We ran PET-OMat-S (machine-learned potential) on Sc₂ZrTaNi₈Ga₄ in Imm2 and found that its volume is 14.4 Å³/atom.

When Ba2Ca2Sn2As3P in Cm is calculated with DFT-PBEsol, the volume is 28.9 Å³/atom.

When Zr₄Ag₄Si₃Ge₅ in I4mm is calculated with PET-OMAD-S (machine-learned potential), the volume is 17.2 Å³/atom.

When Ga₂NbPO₈ in P4̄ is calculated with PET-OMAD-S (machine-learned potential), the volume is 18.2 Å³/atom.

When Ni₃Ge₄ in C2/m is calculated with PET-OMat-S (machine-learned potential), the volume is 14.8 Å³/atom.

When ordered Mo₀.₅W₀.₅Pt in C2/m is calculated with DFT-r2SCAN, the volume is 15.2 Å³/atom.

Experiment gives MnPt3 (Pm-3m) a volume of 14.83 Å³/atom (diffraction). We ran DFT-PBEsol on L12 MnPt3 in Pm-3m and found that its volume is 14.5 Å³/atom.

We ran DFT-PBEsol on Gd₂Co₂Pb₅Si in Amm2 and found that its volume is 23.3 Å³/atom.

When ordered Ba₁.₅Ca₁.₅Mg in C2/m is calculated with PET-MAD-S 1.6 (machine-learned potential), the volume is 45.2 Å³/atom.

When Ca₃LaNi₈ in R3m is calculated with DFT-r2SCAN, the volume is 15.3 Å³/atom.

When Ca₄SiGeO₈ in Cmmm is calculated with DFT-HSE06, the volume is 11.1 Å³/atom.

When YCu₄Al₂ in I4/mmm is calculated with DFT-r2SCAN, the volume is 14.7 Å³/atom.

We ran PET-OMat-S (machine-learned potential) on Fe₄Pt₃Cu₂ in C2/m and found that its volume is 13.3 Å³/atom.

Measurements on NaBr (Fm-3m) find a volume of 26.64 Å³/atom (diffraction). We ran PET-OMat-S (machine-learned potential) on rock-salt NaBr in Fm-3m and found that its volume is 27.5 Å³/atom.

When Ba2Ag3In6 in P-62m is calculated with DFT-PBEsol, the volume is 26.9 Å³/atom.

When CsRbInBr₅ in Pmmm is calculated with DFT-r2SCAN, the volume is 40.4 Å³/atom.